Simulation summary

Crystal & Space group & System & lab value & Theory & Remark & Result \\
\hline
SbTaBr$_{8}$ & P2/m, No. 10 & - & - & PBE+D3(BJ) & - & lowest zone-centre optic mode frequency (negative when imaginary) -33.43 cm⁻¹ \\
tetragonal BiOBr & - & +0.8% biaxial strain in the (001) plane & BiOBr (layered BiOBr, P4/nmm): refractive index 2.2 (nanostructure, at 1550 nm, in the basal plane, spectral ellipsometry) & PBE+D3(BJ) & - & lowest zone-centre optic mode frequency (negative when imaginary) 59.14 cm⁻¹; average high-frequency dielectric constant 6.829; orientationally averaged refractive index in the long-wavelength limit 2.613; n$_{e}$ − n$_{o}$ -0.378 \\
Ga8As7P & P3m1 & -1.6% biaxial strain in the (0001) plane & - & PET-MAD-S 1.6+D3(BJ) (machine-learned potential) & - & lowest zone-centre optic mode frequency (negative when imaginary) 31.00 cm⁻¹ \\
ScAlN2 & P-6m2 & - & - & GGA-PBEsol & doubtful & lowest zone-centre optic mode frequency (negative when imaginary) -85.35 cm⁻¹ \\